HSE06 run on FeCo3Ni3 (P63/m), -2.4% biaxial strain in the (0001) plane finished: computed band gap = 0.0 eV
HSE06 run on ordered Hg0.6Zn0.4Se (Cm, No. 8) finished: computed band gap = 0.6 eV
HSE06 run on CoNi2Si4W2 (P3m1, No. 156) finished: computed band gap = 0.0 eV
HSE12s run on CS2 (Pbcn) finished: computed band gap = 4.0 eV
HSE06 run on B2Ga2N3Sb (P3m1, No. 156), using the Ga2B2N3As cell parameters finished: computed band gap = 0.0 eV
HSE06 run on LaPdSb2 (P4/nmm, No. 129) finished: computed band gap = 0.0 eV
PBEsol+DMFT run on RhIrAl (Fmmm) finished: computed band gap = 0.0 eV
TASK run on Ne (Im-3m, No. 229), biaxially strained by +2% in the (001) plane finished: computed band gap = 17.6 eV; vs observed: unstrained Ne (solid): band gap = 21.58 eV (from exciton series limit, J=3/2)
GW (G0W0 from r²SCAN) run on ordered Mg0.5Zn0.5GaAlO4 (Imm2, No. 44), biaxially strained by -1.5% in the (001) plane finished: computed band gap = 6.2 eV
r2SCAN run on Fe3Se4 (Fd-3m) (remark: not the ground state) finished: computed band gap = 0.0 eV; vs observed: Fe3Se4 (C2/m): band gap = 0 eV (metallic, no gap)
rev-vdW-DF2 run on HfS6TaZr (R3, No. 146) finished: computed band gap = 0.0 eV
r2SCAN run on ordered AlSe0.5S0.5 (P21/m, No. 11) finished: computed band gap = 1.6 eV
HISS run on Ba2SnBi5 (I4mm), on the lattice of Ba2AlBi5 finished: computed band gap = 0.0 eV
HSE06 run on Hf4MoSe8Te2 (P3m1) finished: computed band gap = 0.0 eV
rSCAN run on bcc V, uniaxial [111] strain of +2.25% finished: computed band gap = 0.0 eV; vs observed: unstrained V (Im-3m): band gap = 0 eV (a metal, no gap)
HSE06 run on NiPtSn8 (C222, No. 21) finished: computed band gap = 0.0 eV
HSE06 run on Ca2Pb2Sb2Se (I4/mmm, No. 139) finished: computed band gap = 0.5 eV
HSE06+D3(BJ) run on C12H18Cd2Cl4N6S2 (P-1, No. 2) finished: computed band gap = 4.3 eV
HSE06 run on ClEu2H3 (P-3m1, No. 164), biaxially strained by +2.4% in the (0001) plane finished: computed band gap = 1.4 eV
HSE06 run on W2V2STe7 (P3m1), +2% biaxial strain in the (0001) plane, other dimensions held finished: computed band gap = 0.0 eV
LDA run on Ni2Te3 (R-3, No. 148) finished: computed band gap = 0.0 eV
evGW0@r²SCAN run on Ga2TeSe, sheet finished: computed band gap = 3.0 eV
TM run on Cs2F6InK (Fm-3m, No. 225), using the Cs2KNiF6 cell parameters finished: computed band gap = 6.2 eV
DSH run on OSn (Pca21, No. 29), uniaxial [100] strain of -1.5% finished: computed band gap = 2.4 eV; vs observed: unstrained OSn (P4/nmm): band gap = 0.7 eV
HSE06 run on Al4Ir5W (P4/mmm, No. 123) finished: computed band gap = 0.0 eV
MS1 run on AgCeCu2 (P63/mmc, No. 194), using the MgCeCu2 cell parameters finished: computed band gap = 0.0 eV
HSE06@PBE run on ordered Ga0.25Al0.75As0.5P0.5 (Pm, No. 6), uniaxial [010] strain of -4.5% finished: computed band gap = 1.6 eV
HSE06 run on CdS3Sn2 (I4/mmm, No. 139) finished: computed band gap = 0.0 eV
HSE06 run on SnTe2 (P63mc, No. 186), biaxially strained by -2% in the (0001) plane finished: computed band gap = 0.0 eV
DD-r²SCANH run on IrKSe2 (R-3m, No. 166) finished: computed band gap = 1.8 eV
LDA run on ScInAl2N4 (P3m1) finished: computed band gap = 1.7 eV
vdW-DF run on LaFeSi3 (I4mm) finished: computed band gap = 0.0 eV